Simulation summary

Hf4S7Se [P3m1], -2.25% biaxial strain in the (0001) plane by DFT (LDA) => calculated energy band gap 0.36 eV
romarchite (OSn), relaxed from P4/nmm by r²SCAN+rVV10 => calculated energy band gap 0.00 eV [experimental value: band gap 0.7 eV (indirect, approximate)]
Al$_{2}$O$_{5}$Si [Cmcm, No. 63] by HSE06@PBE => calculated energy band gap 7.66 eV [experimental value: Al2O5Si (Pnma): band gap 9.1 eV (single crystal, XPS valence edge plus core-level electron energy loss onset)]
lead zinc selenide PbZnSe$_{2}$ [P3m1, No. 156] by DFT-PBE => calculated energy band gap 0.75 eV
hafnium zirconium carbide HfZrC$_{2}$ [R$\bar{3}$m, No. 166] by rVV10 => calculated energy band gap 0.00 eV
NaSbTe$_{2}$ [R$\bar{3}$m, No. 166] by DFT-r2SCAN => calculated energy band gap 0.98 eV [experimental value: NaSbTe2 (alloy, Fm-3m): band gap 0.47 eV]
CsCl-type AuCs, pressure: 2 GPa by B3LYP => calculated energy band gap 1.65 eV [experimental value: AuCs (Pm-3m) at ambient pressure: optical gap 2.6 eV (optical absorption)]
NO$_{2}$SrTa [Ama2, No. 40] by HSE06@PBE => calculated energy band gap 2.43 eV [experimental value: NO2SrTa (I4/mcm): band gap 2.1 eV]
lithium niobium oxide LiNbO$_{3}$ [Amm2, No. 38] by DFT-HSE06 => calculated energy band gap 3.81 eV [experimental value: LiNbO3 (trigonal, R3c): band gap 4.2 eV (single crystal)]
Mo$_{2}$S$_{3}$Se$_{5}$W$_{2}$ [P3m1, No. 156] by HSE06@PBE => calculated energy band gap 1.00 eV
Co$_{3}$Ir intermetallic [Pmm2, No. 25] by revPBE => calculated energy band gap 0.00 eV
rutile-type O$_{2}$Si by DFT-PBEsol => calculated energy band gap 5.38 eV [experimental value: optical gap 8.75 eV (single crystal, 290 K, optical absorption threshold)]
molybdenum sulfide MoS$_{2}$, freestanding sheet, same cell size and shape as MoSe$_{2}$ by DFT-HSE06 => calculated energy band gap 1.30 eV
NaI [Fm-3m], at 3 GPa by DFT-HSE06 => calculated energy band gap 5.12 eV [experimental value: NaI (Fm-3m) at ambient pressure: band gap 5.9 eV (300 K, Tl-activated scintillator)]
gallium antimonide GaSb by DFT-HSE06 => calculated energy band gap 0.27 eV [experimental value: band gap 0.75 eV (zincblende, 300 K)]
copper niobium oxide CuNbO$_{3}$ [R$\bar{3}$c, No. 167], -2.4% [1$\bar{1}$00] uniaxial strain by DFT (LDA) => calculated energy band gap 0.31 eV [experimental value: unstrained CuNbO3 (phase not stated): band gap 2.0 eV (approximate)]
cadmium aluminum telluride CdAl$_{2}$Te$_{4}$ [Fd$\bar{3}$m, No. 227] by HSE06@PBE => calculated energy band gap 1.27 eV
Ta6NbC7 [Immm], +0.5% biaxial strain in the (001) plane by DFT-PBEsol => calculated energy band gap 0.00 eV
GaIn$_{3}$Se$_{2}$Te$_{2}$ [F222, No. 22], +1% [001] uniaxial strain by rev-vdW-DF2 (remark: doubtful: the gap is so narrow that the bands may be crossed or inverted) => calculated energy band gap 0.03 eV
zirconium sulfide ZrS$_{2}$ [P$\bar{3}$m1, No. 164] by DFT-HSE06 => calculated energy band gap 1.43 eV [experimental value: band gap 1.7 eV (1T)]
As$_{4}$In$_{5}$P [Cm, No. 8], biaxial ε$_{∥}$ = -3%, (001) plane by DFT-r2SCAN => calculated energy band gap 0.30 eV
Sb2SeTe2 [C2/m], +1.5% biaxial strain in the (001) plane by HSE03 => calculated energy band gap 0.24 eV [experimental value: unstrained Sb2SeTe2 (R-3m): band gap 0.34 eV (296 K, optical transmission)]
WMoTe4 [P-6m2] by GW (G0W0 from PBE) => calculated energy band gap 1.05 eV
hafnium zirconium titanium silicide HfZr$_{2}$TiSi$_{4}$ [Pm, No. 6], biaxial ε$_{∥}$ = +1%, (001) plane by vdW-DF2 => calculated energy band gap 0.00 eV
Fe$_{3}$Co$_{3}$Ni$_{2}$ intermetallic [Pmmm, No. 47] by WC => calculated energy band gap 0.00 eV
bismuth sulfide Bi$_{2}$S$_{3}$ [C2/m, No. 12] by HSE03 => calculated energy band gap 1.54 eV [experimental value: Bi2S3 (phase not stated): band gap 1.3 eV (direct, approximate)]
IrCu3 [R-3m] by DFT (LDA) => calculated energy band gap 0.00 eV
tin lead selenide SnPbSe$_{2}$ [R$\bar{3}$m, No. 166], biaxial ε$_{∥}$ = -3.6%, (10$\bar{1}$0) plane by DFT-r2SCAN => calculated energy band gap 0.00 eV
Pd$_{3}$Al intermetallic [Pm$\bar{3}$m, No. 221] by DFT-PBE => calculated energy band gap 0.00 eV
MoSSe [P$\bar{6}$m2, No. 187] by GW (G0W0 from PBE) (remark: doubtful) => calculated energy band gap 1.02 eV [experimental value: MoSSe (P3m1): optical gap 1.68 eV (film, 1 layer, photoluminescence)]
lead aluminum niobium oxide Pb$_{2}$AlNbO$_{6}$ [P4/mmm, No. 123], (110) plane strained biaxially by +3.6%, remaining dimensions unchanged by DFT-PBEsol => calculated energy band gap 1.12 eV
beta-AlGaO3 [C2/m] by DFT-PBE => calculated energy band gap 2.95 eV [experimental value: AlGaO3 (alloy, R-3c): band gap 6.45 eV (film, XPS energy-loss onset)]